DFT results

VAlBi intermetallic (P3112, trigonal), (0001) surface plane, 12.1 Å thin film / PBE (remark: doubtful) / magnetic moment per atom 0.17 μB per atom
β-Ga2O3 (C2/m, monoclinic) / PBEsol / a 12.28 Å / unit cell dimension b 3.050 Å / unit-cell parameter c 5.814 Å / crystallographic density Dx 5.885 g cm⁻³ / mean NN distance 1.868 Å / conventional-cell β 103.7 ° [lab value: a = 4.982, c = 13.433 Å (298 K, on the paper's own axes), density 5.9 g/cm³ (β)]
Zr2N (P42/mnm), neutral Zr vacancy, 24-atom cell / PBEsol (remark: doubtful: the average over energy may be far from the value at the Fermi level itself, and can even change the other way) / D(E) averaged from about 0.4 eV below to about 0.4 eV above EF 0.619 states/eV per atom
CeRhAs (cerium rhodium arsenide) (Pnma, orthorhombic) / r2SCAN / a 7.637 Å / unit cell dimension b 4.421 Å / unit-cell parameter c 7.157 Å [lab value: a = 7.535, b = 4.308, c = 7.365 Å (diffraction, on the paper's own axes)]
ordered TaGa0.5Al0.5(1 1 0) slab (Pmmm, orthorhombic), 9.3 Å thin film / PBE (remark: doubtful: it includes the strain energy of another functional's geometry) / specific surface energy 1.69 J m⁻²
TiSnSe4 (titanium tin selenide) (C2/m, monoclinic), isolated sheet, 1L / PBEsol / D(E) averaged from about 0.2 eV below to about 0.2 eV above EF 0.212 states/eV per atom
ZrO2 (Pca21) / rigid-ion Morse (force field) / V/N 11.4 Å3/atom [lab value: volume 11.28 Å³/atom (diffraction)]
HfCo2 intermetallic (Fd-3m, cubic), nickel-for-cobalt substitution, 1/16 substitution / PBEsol / substitution energy -0.13 eV
InAlAsSb (R3m), (11-20) surface, 6.5 Å film / PBEsol / IP 4.98 eV
AlTaCSi (R3m, rhombohedral), antimony-for-silicon substitution, 1/7 substitution / SevenNet-l3i5 (machine-learned potential) (remark: doubtful: it relaxed to a cell whose proportions differ from the given one's by over 8%) / substitution energy 0.82 eV
BP, (110) film, about 8 Å thick / LDA / a 3.173 Å / unit cell dimension b 4.487 Å / mean NN distance 1.905 Å / z_max − z_min of the atomic positions 6.627 Å
ScGaS3 (scandium gallium sulfide) (P3m1, trigonal), isolated sheet, 1L / PBE (remark: doubtful) / IP 7.00 eV
Hg2MgSeTe2(1 0 0) slab (I-4m2, tetragonal), 9.2 Å thin film / rSCAN / electron affinity χ 4.51 eV
ordered In0.25Ga0.75Sb (Amm2, orthorhombic), neutral native gallium interstitial, 32-atom host supercell / r2SCAN / largest displacement of a host atom 0.171 Å
MgAuGa (P31m), Ag substituting for Au (next to 6 Ga and 3 Mg), 1 in 9 / RPBE / D(E) averaged from about 0.4 eV below to about 0.4 eV above EF 0.286 states/eV per atom
K4ZnAs2 (potassium zinc arsenide) (R-3m, rhombohedral), (11-20) surface plane, 11.4 Å thin film / PBE0@PBE / computed energy gap 1.77 eV